First-principles data

Within rev-vdW-DF2, GeBi3SbTe7 (space group P3m1) is found to have a volume per atom of 33.0 Å^3/atom.

Within HSE06@PBE, an isolated sheet of SnSSe is found to have a CBM depth below vacuum of 5.13 eV.

Within optB88-vdW, 3R-NbSe₂ (space group R3m) (-3% biaxial strain in the (0001) plane) is found to have a computed E_gap of 0.00 eV. Measurements on unstrained NbSe2 (P63/mmc) find a band gap of 0 eV (a metal, no gap).

Within r2SCAN+rVV10, ZrBr (space group R-3m) is found to have a volume per atom of 25.1 Å^3/atom. In the lab, ZrBr (R-3m) shows a volume of 24.86 Å³/atom (diffraction).

spinel Ni₃S₄ (+3% uniaxial strain along [111]) was studied in GGA-PBEsol, where its density of states within about 0.4 eV of the Fermi energy equals 0.612 states/eV per atom, its strain energy equals 5.218 meV per atom and its axial stress under uniaxial loading (tensile positive) equals 3.708 GPa.

Within r2SCAN meta-GGA, AlBN₂ (space group P4̄m2) is found to have an electron effective mass m* of 0.41 m0.

Cu₂PbGeS₄ (space group I4̄) (+2.4% biaxial strain in the (001) plane, other dimensions held) was studied in r2SCAN meta-GGA, where its average nearest-neighbor distance equals 2.383 angstrom, its minimum first-shell distance around Cu equals 2.356 angstrom and its distance from copper to the furthest atom in its first coordination sphere equals 2.430 angstrom.

Eu2SrWO6 (space group I4/m) was studied in PBE+U, where its E_form equals -2.93 eV atom⁻¹.

Within DFT-LDA, Mn₂FePdNi₁₂ (space group Pmmm) (remark: doubtful: it includes the strain energy of another functional's geometry) is found to have an E_form of 0.01 eV atom⁻¹.

Within r2SCAN meta-GGA, HfZr₂TiO₈ (space group C222) is found to have a computed minimum direct band gap of 3.491 eV.

Within HSE06@PBE, WMo₂S₆ (space group Cm) (-1.5% uniaxial strain along [010]) is found to have a computed minimum direct band gap of 1.831 eV.

Within LAK, PbMn₂GeO₆ (space group P4mm) (remark: doubtful) is found to have a density of states within about 0.2 eV of the Fermi energy of 0.069 states/eV per atom and a degree of spin polarisation around E_F of 81.37 %.

Within GGA-PBEsol, HfGeO4 (space group P-4m2) (remark: doubtful) is found to have a direction-averaged hole mass m_h (harmonic mean) of 1.704 m0.

GeSb₂Se₂Te₂ (space group R3̄m) was studied in WC, where its density of states within about 0.2 eV of the Fermi energy equals 0.429 states/eV per atom.

NbMoO₄ (space group Cm) was studied in DFT-LDA, where its density of states within about 0.2 eV of the Fermi energy equals 0.341 states/eV per atom.

Within GGA-PBEsol, Pb₂SrTi₃O₉ (space group Amm2) is found to have an electron effective mass m* of 0.73 m0.

TiW (space group P3m1) was studied in GGA-PBE, where its density of states within about 0.2 eV of the Fermi energy equals 1.336 states/eV per atom.

Within revTPSS, FeNi (space group R3̄m) (on the lattice of FePd) is found to have a net spin moment of 1.83 μB/atom. Experimentally, unstrained FeNi (alloy, Fm-3m) has a saturation moment per atom of 1.64 μB (magnetic induction).

Within PBE0@PBE, Cs₂GeCl₆ (space group Fm3̄m) (-0.75% biaxial strain in the (001) plane) is found to have a computed minimum direct band gap of 4.227 eV.

Sr₂TiPbO₆ (space group Fm3̄m) was studied in r2SCAN meta-GGA, where its electron effective mass m* equals 0.37 m0.

BaPbTi2O6 (space group P4/mmm) was studied in GGA-PBEsol, where its volume per atom equals 12.3 Å^3/atom.

Within vdW-DF-cx, ScLuO₃ (space group I4/mcm) is found to have a computed E_gap of 0.79 eV.

Within MACE-MPA-0+D3(BJ) (machine-learned potential), ZnSnPBi (space group I2₁2₁2₁) (remark: doubtful: it relaxed to a cell whose proportions differ from the given one's by over 8%) is found to have an incompressibility of 57 GPa.

Within GGA-PBEsol, Cd4HgSe5 (space group Imm2) is found to have a density of 6.139 g/cm3, an average nearest-neighbor distance of 2.636 angstrom, a cell length a of 4.313 angstrom, a b lattice parameter of 21.54 angstrom, a unit-cell parameter c of 6.087 angstrom and a mean Se-site bond distance (CN = 4) of 2.638 angstrom.